Simulation summary

## Cu4Sn2SeSTe4 (Cm)
r2SCAN meta-GGA results
theoretical VBM–CBM gap: 0.00 eV

## GdCoPb5 (P4/mmm), -1% isotropic strain within the (001) plane
HISS results
theoretical VBM–CBM gap: 0.00 eV

## Ti5CrSn2O (Cm)
HSE06 hybrid DFT results
theoretical VBM–CBM gap: 0.00 eV

## Bi2Si2O7 (C2/m), +0.5% isotropic strain within the (001) plane
evGW0@r2SCAN results
theoretical VBM–CBM gap: 3.96 eV

## r-BN (R3m), pressure: 1.5 GPa
B3LYP results
theoretical VBM–CBM gap: 5.73 eV
lab value: BN (3-layer polytype, R3m) at ambient pressure: optical gap 5.95 eV (8 K, micro-photoluminescence)

## Ni3Au2CuSn2 (Pm)
DFT (PBEsol) results
theoretical VBM–CBM gap: 0.00 eV

## NbWMo (C2/m), pressure: 16 GPa
DFT (PBEsol) results
theoretical VBM–CBM gap: 0.00 eV

## HfZr2S3Se3 (Cm), -0.8% biaxial strain in the (001) plane
HSE03 results
theoretical VBM–CBM gap: 1.03 eV

## KLiTlAs (R3m), same cell size and shape as KLiTlSb
HSE06 hybrid DFT results
theoretical VBM–CBM gap: 0.85 eV

## F (R-3m), pressure: 6 GPa
DD-RSH-CAM results
theoretical VBM–CBM gap: 11.94 eV

## Mg2HgZn2Te5 (I-4m2)
DFT (PBEsol) results
theoretical VBM–CBM gap: 0.95 eV

## Cu2ZnGeTe4 (Ama2), -0.75% [010] uniaxial strain
SG4 results
theoretical VBM–CBM gap: 0.00 eV